Computed values

* Pt4Ge in Cmmm: GGA-PBEsol E_form -0.21 eV per atom
* LiCaAl2 in R-3m: r²SCAN E_form -0.25 eV per atom
* K3Ba2Bi3 in Fmmm: r²SCAN+rVV10 E_form -0.77 eV per atom
* URhC2 in Pmmn: r²SCAN E_form -0.17 eV per atom
* Rb2PoO3 in P-3: r²SCAN E_form -1.43 eV per atom
* Mo2AlB2 in P4/mbm: r²SCAN E_form -0.51 eV per atom
* CaGeO3 in Imma: HSE E_form -2.29 eV per atom; vs measured: CaGeO3 (P-1): formation enthalpy -1280 kJ/mol (298 K, thermochemical tables)
* Na2AgCd5 in I4/mmm: r²SCAN E_form -0.04 eV per atom
* Li2LuPd2 in I4/mmm: r²SCAN E_form -0.53 eV per atom
* C2ON2 in Cmc21: r²SCAN+rVV10 E_form 0.09 eV per atom
* LaGeBi in Cmcm: GGA-PBE E_form -0.72 eV per atom
* NaIrPbH6 in P4/nmm: r²SCAN E_form -0.22 eV per atom
* KSrP in Pnma: r²SCAN+rVV10 E_form -0.93 eV per atom
* NaYTe2 in R-3m: r²SCAN E_form -1.59 eV per atom
* Sn2TeSe3 in P-3m1: r²SCAN+rVV10 E_form -0.35 eV per atom
* SrAuCd in Pnma: r²SCAN E_form -0.65 eV per atom